First-principles data

crystal; symmetry; system; measured; functional; remark; result
Sc3AsTe2 (0 1 0); C2/c, #15; thickness t = 12.0 Å; -; r²SCAN-L; -; near-Fermi-level density of states (DOS, window half-width ≈ 0.2 eV) 0.736 states/eV per atom
hexagonal nickel nitride; -; Pt incorporated on the Ni sublattice, on 1 of 18 sublattice sites; -; r²SCAN+rVV10; -; near-Fermi-level density of states (DOS, window half-width ≈ 0.4 eV) 0.648 states/eV per atom
V10Mo; C2/m; (001) surface, 11.2 Å film; -; HISS; doubtful: it includes the strain energy of another functional's geometry; surface energy 3.1 J/m2
Cd5STe4; Imm2, #44; -; -; HISS; -; calculated band-gap energy 1.7 eV
MoTe2; -; Al substituting for Mo in a sheet, 1 in 12; -; N12-SX; doubtful; valence band maximum below the vacuum level 5.0 eV
L10 FeNi; P4/mmm, #123; -; FeNi (alloy, Fm-3m): saturation moment per atom 1.64 μB (magnetic induction); vdW-DF; -; magnetization M 1.6 μ_B/atom
SrCo2Al9; P6/mmm, #191; Ni incorporated on the Co sublattice, on 1 of 4 sublattice sites; -; r2SCAN meta-GGA; -; energy of substitution 0.0 eV
CaTiNbIr2; I-4m2, #119; -; -; DFT-LDA; -; near-Fermi-level density of states (DOS, window half-width ≈ 0.4 eV) 0.653 states/eV per atom
AgAlSeSO8; Cm, #8; -; -; HSE06 hybrid DFT; doubtful: two programs disagree under PBEsol; calculated band-gap energy 4.5 eV
FeBi2SnO6 (0 1 0); P2_1/c, #14; thickness t = 12.0 Å; -; r2SCAN meta-GGA; -; max. atomic spin moment ms 3.480 μB
Hf2ZrIn3; -; (010) film, about 13 Å thick ({110} on the underlying tetragonal axes); -; rev-vdW-DF2; -; electron work function 4.1 eV
Sr3Ir2Ga4; C2/m, #12; -; -; DFT (PBEsol); -; ΔEf -0.5 eV/atom